Calculated properties

compound; space group; system; method; result; experimental value
rhombohedral Ba2SBr2; R-3m; on the lattice of Pb2SBr2; DFT (LDA); "elastic stiffness constant C33 93.93 GPa; elastic stiffness constant C44 42.28 GPa; Poisson's ratio (Hill) 0.391"; -
YAlCO; P63mc; -; DFT (r2SCAN); "a-axis lattice constant 3.438 Å; cell length c 10.45 Å; crystal density 4.468 g cm⁻³; mean NN distance 1.998 Å"; -
monoclinic C5FeSe5; C2/c; -; r2SCAN+rVV10; hole effective mass mh* harmonically averaged over directions 1.173 m_e; -
Mg7S5Se2; R-3m; -; DFT-PBEsol; electron effective mass 0.32 m_e; -
monoclinic La4Fe4AlGa; C2; -; DFT-PBEsol; net spin moment 0.32 μ_B/atom; -
monoclinic Zr3PdSi3; C2/m; +4.5% biaxial strain in the (001) plane, other dimensions held; DFT-PBEsol; "electronic density of states near the Fermi level (within about 0.4 eV) 0.495 states/eV per atom; E_strain 71.68 meV per atom; avg. in-plane stress (+ = tension) 13.53 GPa"; -
cubic GdGaO3; Pm-3m; on the lattice of LaGaO3; DFT (r2SCAN); "lowest photon energy hν with α ≥ 10 μm⁻¹ 4.490 eV; reflectance R at λ = 589 nm 15.18 %; index of refraction at 589 nm 2.276; k (589 nm) 0.000; index of refraction at 193 nm 2.421; k (193 nm) 1.155"; -
orthorhombic Hf2SnGeO8; Cmmm; -; SG4; electron effective mass 0.34 m_e; -
MnAlSn; P4/nmm; -; DFT (r2SCAN); "electronic density of states near the Fermi level (within about 0.2 eV) 0.429 states/eV per atom; electron spin polarization in an energy window around EF 15.39 %; largest atomic spin magnetic moment 2.657 Bohr magnetons"; -
tetragonal Ni3Bi; I4/mmm; -; OFR2; "electronic density of states near the Fermi level (within about 0.2 eV) 0.876 states/eV per atom; ⟨vF⟩ 3.322 10⁵ m/s"; -
tetragonal MnCoAl; I4mm; -; DFT-PBEsol; E_form -0.23 eV per atom; -
cubic antiperovskite Ca3GeO; Pm-3m; at 2 GPa; DFT-PBEsol; computed band gap Eg 0.00 eV; Ca3GeO (Imma) at ambient pressure: band gap = 0.8 eV (powder, diffuse reflectance)
Na2ScAsSe2S2; P2/m; -; CAM-B3LYP; computed band gap Eg 4.24 eV; -
tetragonal CaWO4; I41/a; +4.5% shear strain between [110] and [001]; hybrid DFT (HSE06); computed band gap Eg 5.58 eV; -
monoclinic TeBr; C2/m; +2.25% shear strain between [010] and [100]; PET-OMat-S+D3(BJ) (machine-learned potential); "E_strain 0.886 meV per atom; τ 0.393 GPa"; -
Ba2CdSn2O7; I4/mmm; at 10 GPa; GAM; V/N 14.5 Å^3/atom; -